{"formula": "TiMn2", "sg": "P63/mmc", "case": "+2% biaxial strain in the (0001) plane, other dimensions held", "xc": "revPBE", "density of states within about 0.4 eV of the Fermi level [states/eV per atom]": 1.387}
{"formula": "tetragonal silicon disulfide", "sg": "I4̄2d, No. 122", "experiment": "SiS2 (bulk chain structure of edge-sharing tetrahedra, Ibam): highest zone-centre phonon = 630 cm⁻¹ (Raman)", "xc": "DFT-PBE", "remark": "without LO-TO splitting", "highest zone-center phonon [cm⁻¹]": 526}
{"formula": "body-centered cubic molybdenum", "experiment": "shear modulus = 120 GPa (bcc), Young's modulus = 320 GPa (bcc, 293 K), C11 = 460 GPa (bcc), C12 = 163 GPa (body-centered cubic, quoted earlier experiment)", "xc": "DFT-PBE", "density of states within about 0.2 eV of the Fermi level [states/eV per atom]": 0.633, "mean Fermi velocity [10⁵ m/s]": 7.715, "shear modulus (Hill average) [GPa]": 119.5, "Young's modulus (Hill average) [GPa]": 310.5, "elastic constant C11 [GPa]": 458.0, "elastic constant C12 [GPa]": 157.6}
{"formula": "ScNbNi₂", "sg": "Pm, No. 6", "case": "+1.5% uniaxial strain along [001]", "xc": "DFT-PBE", "longest distance from Ni to its first shell of neighbours [Å]": 3.055, "mean transverse strain [%]": -0.626}
{"formula": "Hf₃TiAl₂C₂", "sg": "P3̄m1, No. 164", "case": "+1.5% biaxial strain in the (0001) plane, other dimensions held", "xc": "PET-OMAD-S (machine-learned potential)", "energy relative to the unstrained cell [meV/atom]": 6.862, "mean in-plane stress, positive in tension [GPa]": 4.555}
{"formula": "hexagonal diplatinum silicide", "experiment": "Pt2Si (I4/mmm): volume = 15.49 Å³/atom (diffraction)", "xc": "r2SCAN+SOC", "volume [Å³ per atom]": 15}
{"formula": "WMoSe₄", "sg": "P6̄m2, No. 187", "case": "-1.2% biaxial strain in the (0001) plane", "xc": "PBE+D3(BJ)", "lowest optical phonon at the zone centre (negative if imaginary) [cm⁻¹]": 29.47, "mean electronic relative permittivity": 13.70, "long-wavelength refractive index (mean over directions)": 3.702}
{"formula": "MgHfSc₂", "sg": "Pmm2, No. 25", "case": "at 8 GPa", "xc": "MACE-MPA-0 (machine-learned potential)", "volume [Å³ per atom]": 21}